Calculations on HfWSi (space group Pnma) with DFT-r2SCAN yield a computed band gap E_g of 0.00 eV.

With DFT-HSE06, we obtain for the (11-20) surface of Co4NiCu (space group P3m1) (6.1 Å film) (remark: doubtful: the run may have ended in a false, metastable or unconverged electronic or spin state) a magnetic moment per atom of 1.43 μB/atom.

With DFT-PBEsol, we obtain for a lutetium-for-scandium substitution (Lu_Sc) in SrSc2O4 (space group #63) (1 of 12 replaced) a substitution energy E_sub of 0.24 eV.

With DFT-PBEsol, we obtain for a neutral lanthanum monovacancy (V_La) (14-fold site) in La3Pd (space group #63) (24-atom host supercell, Pd-rich regime) a defect formation enthalpy ΔH_f of 1.34 eV.

Calculations on TaCo2 (space group #227) with vdW-DF-C09 yield an electronic density of states near the Fermi level (within about 0.4 eV) of 1.407 states/eV per atom, a spin polarization around the Fermi energy of -8.36 % and a largest local spin magnetic moment μ_spin of 0.261 Bohr magnetons.

With DFT-HSE06, we obtain for a (110)-oriented AuAgIn surface (space group #107) (6.7 Å thick film) a computed band gap E_g of 0.00 eV.

With DFT-r2SCAN, we obtain for a neutral germanium monovacancy (V_Ge) (next to 5 Mo and 5 W) in W5Mo5Ge6 (space group #1) (supercell of 32 atoms) an electronic density of states near the Fermi level (within about 0.4 eV) of 0.554 states/eV per atom.

With AM05, we obtain for Ag3PSe4 (space group Pmn21) a computed largest spacing between adjacent energy levels near the Fermi level of 0.404 eV and a computed E_gap (HOMO-LUMO) of 0.404 eV.

With DFT-PBEsol, we obtain for a tantalum-for-strontium substitution (Ta_Sr) in tetragonal SrHfO3 (1 of 8 replaced) a computed largest spacing between adjacent energy levels near the Fermi level of 3.151 eV and a computed E_gap (HOMO-LUMO) of 0.407 eV. Experimentally, undoped SrHfO3 (cubic perovskite, Pm-3m) has a band gap of 6.1 eV.

Calculations on pyrochlore Sc2Si2O7 (space group Fd-3m) with DFT-PBEsol yield a V/N of 9.1 Å3/atom. Experiment gives Sc2Si2O7 (C2/m) a volume of 11.47 Å³/atom (diffraction).

Calculations on PbGe3 (space group #122) with vdW-DF3-opt1 yield an electronic density of states near the Fermi level (within about 0.4 eV) of 0.124 states/eV per atom.

With DFT-HSE06, we obtain for NaAgAl2Se4 (space group I-4) a conduction-band effective mass of 0.20 m_0.

With DFT-PBEsol, we obtain for CsKI2O6 (space group #6) a computed band gap E_g of 2.36 eV.

With PET-OMat-S (machine-learned potential), we obtain for a neutral Zr-on-Sb antisite (5-fold site) in ZrInSb2 (space group Amm2) (24-atom cell, from the pure elements) a defect formation enthalpy ΔH_f of 1.63 eV.

With HSE06+D3(BJ), we obtain for Pt2Se3Te (space group #156) an electronic density of states near the Fermi level (within about 0.4 eV) of 0.221 states/eV per atom.

Calculations on a neutral C vacancy (next to 1 Hf, 4 Nb and 1 Ta) in HfTaNbC3 (space group P4mm) (48-atom cell) with DFT-r2SCAN yield an electronic density of states near the Fermi level (within about 0.4 eV) of 0.284 states/eV per atom.

With optPBE-vdW, we obtain for MgSc5Cu6 (space group #71) a computed band gap E_g of 0.00 eV.

Calculations on a (110)-oriented Fe5Pt2PdNi2 surface (space group #123) (7.4 Å thick film) with DFT-PBEsol yield an electronic density of states near the Fermi level (within about 0.2 eV) of 1.012 states/eV per atom, a spin polarization around the Fermi energy of -57.33 % and a largest local spin magnetic moment μ_spin of 3.128 Bohr magnetons.

With DFT-PBEsol, we obtain for MnCr2SnO6 (space group #146) a largest local spin magnetic moment μ_spin of 4.066 Bohr magnetons.

With DFT-r2SCAN, we obtain for a bromine-for-oxygen substitution (Br_O) (site 1 of 3) in Sr2Cu3O5 (space group #65) (x_Br = 10%) an a of 3.854 angstrom, a length of lattice vector b of 22.84 angstrom, a unit-cell edge length c of 3.505 angstrom, an average nearest-neighbor distance at the 2-coordinate dopant site of 2.710 angstrom and a ΔV/V (per-atom volumes) of 16.94 %.

Calculations on a (100)-oriented AgCu4Al2 surface (space group #139) (7.5 Å thick film) with DFT-HSE06 yield an electronic density of states near the Fermi level (within about 0.2 eV) of 0.302 states/eV per atom.

Calculations on the neutral selenium self-interstitial (Se_i) in Sc2Se3 (space group #15) (supercell of 30 atoms) with AM05 yield a computed largest spacing between adjacent energy levels near the Fermi level of 0.673 eV and a computed E_gap (HOMO-LUMO) of 0.673 eV. In the lab, undoped Sc2Se3 (Fddd) shows a band gap of 2.13 eV.

With DFT-r2SCAN, we obtain for a (110)-oriented Zr3Zn4In2 surface (space group #12) (7.9 Å thick film) a surface energy per unit area of 1.68 J m-2.

Calculations on HfZrSi2O8 (space group I-4m2) with DFT-r2SCAN yield a V/N of 10.8 Å3/atom.

With DFT-r2SCAN, we obtain for Nb12Fe2PdRu (space group #202) a V/N of 16.7 Å3/atom.

Calculations on the (100) surface of Ir8Ni (space group I4/mmm) (8.1 Å film) with DFT-r2SCAN yield a surface energy per unit area of 3.06 J m-2.

Calculations on the (110) surface of Sr2MgAg (space group P4/mmm) (8.3 Å film) with mBEEF (remark: doubtful) yield an electronic density of states near the Fermi level (within about 0.2 eV) of 0.779 states/eV per atom.

With r2SCAN-L, we obtain for Mo2Sb3 (space group C2/m) an electronic density of states near the Fermi level (within about 0.2 eV) of 0.422 states/eV per atom.

With DFT-r2SCAN, we obtain for an indium-for-zinc substitution (In_Zn) (site 4 of 5) in Mg3Zn5S5Se3 (space group #6) (1 of 10 replaced) a substitution energy E_sub of 1.81 eV.

With r2SCAN+rVV10, we obtain for a (11-20)-oriented SrSbAsO6 surface (space group #149) (7.7 Å thick film) a computed lowest direct band-gap energy E_dir of 2.826 eV.

Calculations on a (110)-oriented TaNbW2 surface (space group #225) (4.5 Å thick film) with DFT-r2SCAN yield a surface energy per unit area of 3.03 J m-2.

With DFT-r2SCAN, we obtain for Lu substituting for Ba in rhombohedral BaTiO3 (space group R3m) (1 in 9) (remark: doubtful: the result may have an error that comes from the set-up or the analysis) an average nearest-neighbor distance at the 12-coordinate dopant site of 2.738 angstrom.